DFT results

With r2SCAN+rVV10, we obtain for the (11-20) surface of Cd2HgZn2S5 (R3m) (4.0 Å film) an ionization energy of 6.2 eV.
Calculations on the (100) GeSiO4 surface (Pmn2_1, no. 31) (thickness t = 4.1 Å) with DFT (LDA) yield an ionization energy of 7.5 eV.
Calculations on a sheet of BiSbTe3 (R3m, no. 160) (2 layers thick) with PBE+D3 (remark: doubtful) yield an ionization energy of 4.8 eV.
With TPSS, we obtain for a sheet of alpha-germanium(II) sulfide (thickness 1 layer) an ionization energy of 5.0 eV. In experiments on GeS (orthorhombic (GeS-type, Pnma)), the ionisation energy is 5.7 eV (photoemission).
Calculations on a neutral Te vacancy in a sheet of MoTe2 (36-atom cell) with DFT (PBE) yield an ionization energy of 4.9 eV.
Calculations on the (110) surface of KI (Pm-3m) (15.4 Å film) with DFT (r2SCAN) yield an ionization energy of 5.3 eV. As measured, KI (Fm-3m) has an ionisation energy of 7.3 eV (photoemission threshold).
Calculations on the (010) surface of InBr (Cmcm) (6.0 Å film) with DFT (r2SCAN) yield an ionization energy of 5.2 eV.
Calculations on the (010) surface of TiNbO4 (Pnc2) (9.3 Å film) with DFT (PBEsol) yield an ionization energy of 4.6 eV.
With PBE+D3(BJ), we obtain for a sheet of Ti2AsPCl2 (Pm, no. 6) (2 layers thick) (remark: doubtful) an ionization energy of 5.0 eV.
With DFT (LDA), we obtain for a sheet of dibismuth tritelluride (R-3m, no. 166) (3 layers thick) an ionization energy of 5.2 eV. Experimentally, Bi2Te3 (R-3m) has an ionisation energy of 5.3 eV (photoemission threshold).
Calculations on a neutral O-site vacancy in a sheet of anhydrous lithium hydroxide (24-site supercell) with DFT (r2SCAN) (remark: doubtful) yield an ionization energy of 5.2 eV.
Calculations on a sheet of SnSb2Te4 (R-3m, no. 166) (2 layers thick) with r2SCAN+rVV10 yield an ionization energy of 4.8 eV.